Computed values

Q: What does PET-OMat-S (machine-learned potential) give for PbZn4Te5 (lead zinc telluride) [R-3m] (at 3 GPa)?
A: The volume is 25 Å³ per atom.

Task: estimate the r2SCAN+D3(BJ) result for Cl [Pbca].
Answer: volume 27 Å³ per atom
When Cl (Cmce) is measured, the volume is 28.35 Å³/atom (100 K, diffraction).

Q: What does MACE-MPA-0 (machine-learned potential) give for La2Cd2Ge (lanthanum cadmium germanide) [Cmcm] (-1.5% uniaxial strain along [100])?
A: The volume is 28 Å³ per atom.

Task: estimate the PET-OMat-S (machine-learned potential) result for Ca2PdPtAu2Al4 [Amm2].
Answer: volume 20 Å³ per atom

Q: What does r2SCAN+D3(BJ) give for Sn2CdS3 (tin cadmium sulfide) [I4/mmm] (I4mm order)?
A: The volume is 23 Å³ per atom.

Task: estimate the DFT-r2SCAN result for K2NiF4-type Sr2RuO4 (at 5 GPa).
Answer: volume 13 Å³ per atom
As measured, Sr2RuO4 (I4/mmm) at ambient pressure has a volume of 13.60 Å³/atom (diffraction).

Task: estimate the r2SCAN+D3(BJ) result for CS2 [Cmce].
Answer: volume 26 Å³ per atom

Q: What does DFT-HSE06 give for Ge2Bi2Te5 [Cm]?
A: The volume is 33 Å³ per atom.

Task: estimate the r2SCAN+D3(BJ) result for C3H4I2O2 [P2_1/c] (at 1.5 GPa).
Answer: volume 15 Å³ per atom
Experimentally, C3H4I2O2 (P21/c) at ambient pressure has a volume of 16.35 Å³/atom (130 K, diffraction).

Q: What does DFT-r2SCAN give for RhSbS [Pmn21]?
A: The volume is 19 Å³ per atom.

Task: estimate the HSE06+D3 result for CH3Cl3Sn [Pnma].
Answer: volume 21 Å³ per atom
Experimentally, CH3Cl3Sn (Pnma) has a volume of 20.38 Å³/atom (293 K, diffraction).

Task: estimate the PBE0 result for SbB4N5 [I-4].
Answer: volume 8 Å³ per atom

Q: What does PET-MAD-S 1.6 (machine-learned potential) give for Nb3Al2 [P4/mbm] (at 5 GPa)?
A: The volume is 17 Å³ per atom.

Task: estimate the DFT-PBEsol result for ordered Sr0.5Ca0.5O [R-3m] (+2% biaxial strain in the (0001) plane).
Answer: volume 16 Å³ per atom

Task: estimate the r2SCAN-L result for 6H-SiC [P6_3mc] (started as P63mc).
Answer: volume 10 Å³ per atom
Experimentally, it has a volume of 10.36 Å³/atom (6-layer polytype, diffraction).

Q: What does DFT-r2SCAN give for Ga4AlP3Sb2 [Imm2]?
A: The volume is 24 Å³ per atom.

Q: What does PET-OMat-S (machine-learned potential) give for calcite-type InBO3 (-1% uniaxial strain along [1-100])?
A: The volume is 11 Å³ per atom.
In experiments on unstrained InBO3 (R-3c), the volume is 10.36 Å³/atom (296 K, diffraction).

Task: estimate the PET-MAD-S 1.6 (machine-learned potential) result for In3Al2B2N7 [I4mm] (at 6 GPa).
Answer: volume 10 Å³ per atom

Q: What does PET-OMAD-S (machine-learned potential) give for Zr2CuAsP [P3m1]?
A: The volume is 17 Å³ per atom.

Q: What does DFT-r2SCAN give for ordered PdSe0.875S0.125 [P1]?
A: The volume is 20 Å³ per atom.

Task: estimate the DFT-r2SCAN result for intermetallic TaCo2 [I4/mmm].
Answer: volume 13 Å³ per atom
Measurements on TaCo2 (Fd-3m) find a volume of 12.59 Å³/atom (diffraction).

Task: estimate the SevenNet-l3i5 (machine-learned potential) result for Ti2FeIr2PdZnGa [I2_12_12_1] (-1.2% uniaxial strain along [100]) (remark: doubtful: it relaxed to a cell whose proportions differ from the given one's by over 8%).
Answer: volume 14 Å³ per atom

Q: What does Stillinger-Weber (force field) give for CdZn5S5Se [P3m1]?
A: The volume is 21 Å³ per atom.

Q: What does DFT-r2SCAN give for Ag2ZnSnS4 (silver zinc tin sulfide) [I-42m] (at 3 GPa)?
A: The volume is 22 Å³ per atom.

Q: What does DFT-PBEsol give for ordered ZrIrSi0.75Ge0.25 [Pm] (-4.5% uniaxial strain along [100])?
A: The volume is 16 Å³ per atom.

Q: What does PET-OMat-S (machine-learned potential) give for CuAl3In2Se8 (copper aluminum indium selenide) [P-4]?
A: The volume is 26 Å³ per atom.

Q: What does DFT-PBEsol give for NbV2As [Cmcm]?
A: The volume is 15 Å³ per atom.

Q: What does PET-OMat-S+D3(BJ) (machine-learned potential) give for K2GeBr6 [I4/m]?
A: The volume is 31 Å³ per atom.

Task: estimate the r2SCAN+rVV10 result for TaSe2 (tantalum selenide) [R3m] (at 6 GPa).
Answer: volume 20 Å³ per atom
Experiment gives TaSe2 (P63/mmc) at ambient pressure a volume of 21.75 Å³/atom (diffraction).

Q: What does r2SCAN+D3(BJ) give for GaAlSe3 (gallium aluminum selenide) [Cmc2_1] (-1.2% biaxial strain in the (010) plane)?
A: The volume is 22 Å³ per atom.

Q: What does DFT-r2SCAN give for MgCuSTe [P4/mmm]?
A: The volume is 20 Å³ per atom.

Q: What does DFT-PBEsol give for PbCd2ZnSe4 (lead cadmium zinc selenide) [P1] (P1 order with 58% unlike pairs)?
A: The volume is 27 Å³ per atom.